First-principles data

zinc-blende tin carbide (1 1 0) surface, 8.9 Å film, hydrogen-capped | DFT-LDA | electron affinity: 2.92 eV
cubic zinc selenide (1 1 0) surface, 8.0 Å film | DFT (PBEsol) | electron affinity: 3.80 eV; vs expt.: electron affinity 4.12 eV ((110) face, photoemission ionisation energy minus band gap)
WP (tungsten phosphide) [I41md], (1 0 0) face, 9.6 Å film | DFT (r2SCAN) | electron affinity: 4.95 eV
indium gallium selenide In2GaSe3 [P1], 2D form, 1 layer | PBE+D3(BJ) | electron affinity: 4.20 eV
Cs2MoTlF6 [Fm-3m], (110) surface, 13.5 Å film | DFT (r2SCAN) | electron affinity: 1.79 eV
Cd2SnO4 (cadmium stannate), thin film exposing the (010) face, about 10 Å thick, with Mg for the outermost Cd | DFT (PBEsol) | electron affinity: 5.22 eV
HfGeO4 (hafnium germanate) [Cmmm], (1 0 0) face, 9.8 Å film | DFT (PBE) | electron affinity: 6.86 eV
ordered In0.4Ga0.4Al0.2As (11-20) surface [R3m], 4.1 Å film | DFT (PBEsol) | electron affinity: 3.71 eV